Simulation summary

layered hexagonal (held flat) GaN with Mg on 25% of the cation sites and Si on 25% of the cation sites, stress-free, one quasi-random Ga24Mg12Si12N48 cell | LDA (remark: not checked against measurements) | cell parameter a 3.298 Å | lattice constant c 4.387 Å
zinc blende AlN with Mg on 4.17% of the cation sites and Ta on 2.08% of the cation sites, stress-free, one quasi-random Al45Mg2TaN48 cell | r2SCAN+rVV10 (remark: not checked against measurements) | cell parameter a 4.389 Å
wurtzite AlN co-doped with Ca (16.7% of cation sites) and Sn (16.7% of cation sites), stress-free, one quasi-random Al32Ca8Sn8N48 cell | r2SCAN+rVV10 (remark: not checked against measurements) | cell parameter a 3.275 Å | lattice constant c 5.222 Å
wz-Al0.75Sc0.25N with a cation-site Ga concentration of 16.7%, (0001) film at -2% biaxial strain, one quasi-random Al28Sc12Ga8N48 cell | LDA (remark: not checked against measurements) | cell parameter a 3.143 Å | lattice constant c 5.104 Å
Hf0.5Zr0.5O2:Sr (Pca2₁, 3.12% cation-site substitution, 1.56% of O sites vacant for charge balance), (111) film at 0% biaxial strain, one quasi-random Zr16Hf15SrO63 cell | LDA (remark: not checked against measurements) | cell parameter a 5.206 Å | b lattice parameter 5.006 Å | lattice constant c 5.037 Å
Y-doped wurtzite ZnO with Y on 8.33% of cation sites and charge-compensating vacancies on 4.17% of cation sites, stress-free, one quasi-random Zn42Y4O48 cell | r²SCAN (remark: not checked against measurements) | cell parameter a 3.247 Å | lattice constant c 5.249 Å
AlN:Gd (33.3 cat%), layered hexagonal structure with the layers fixed flat, clamped to the wurtzite phase's (0001) plane at -2% biaxial strain, one quasi-random Al32Gd16N48 cell | r²SCAN (remark: not checked against measurements) | cell parameter a 3.289 Å | lattice constant c 5.555 Å
AlN:Sb (16.7 cat%), layered hexagonal structure with the layers fixed flat, stress-free, one quasi-random Al40Sb8N48 cell | r2SCAN+rVV10 (remark: not checked against measurements) | cell parameter a 3.425 Å | lattice constant c 4.267 Å
nitrogen-deficient layered hexagonal Al0.75Sc0.25N (no buckling allowed) with Mg at a cation fraction of 12.5% compensated by vacancies at 4.17% of the nitrogen positions, stress-free, one quasi-random Al30Sc12Mg6N46 cell | r2SCAN+rVV10 (remark: not checked against measurements) | cell parameter a 3.433 Å | lattice constant c 4.274 Å
Al1 Ca1 Pd1 (Pbcm, orthorhombic), axes c < a < b | r²SCAN | unit-cell edge length a 5.709 Å | b lattice parameter 7.866 Å | lattice parameter c 5.574 Å [expt.: a = 5.75, b = 7.792, c = 5.62 Å (X-ray diffraction, on the paper's own axes)]
polar orthorhombic (Pca21) ZrO2 with Sc on 6.25% of the cation sites, compensating vacancies on 1.56% of the O sites and uncompensated vacancies on 3.12% of the O sites, stress-free, one quasi-random Zr30Sc2O61 cell | PBEsol (remark: not checked against measurements) | cell parameter a 5.244 Å | b lattice parameter 5.047 Å | lattice constant c 5.065 Å
zinc blende AlN co-doped with 4.17% Li and 4.17% V on the cation sites, stress-free, one quasi-random Al44Li2V2N48 cell | r²SCAN (remark: not checked against measurements) | cell parameter a 4.382 Å